Simulation summary

When YFeO<sub>3</sub> [R3c] is calculated with SCAN, the net magnetization is 0.00 Bohr magnetons per atom.

Measurements on PbSe (Fm-3m) find a volume of 28.67 Å³/atom (298 K, diffraction). We ran PBEsol on B1 PbSe and found that its average volume per atom is 29.0 A^3/atom.

We ran PBE on RuSi [P6<sub>3</sub>/mmc] and found that its N(E) within ~0.2 eV of E<sub>F</sub> is 0.312 states/eV per atom, its mean magnitude of the group velocity on the Fermi surface is 4.441 10⁵ m/s and its ΔE (vs. P213 phase) is 598.6 meV atom⁻¹.

When Si3As3N [P63/m] is calculated with r2SCAN, the average volume per atom is 20.3 A^3/atom.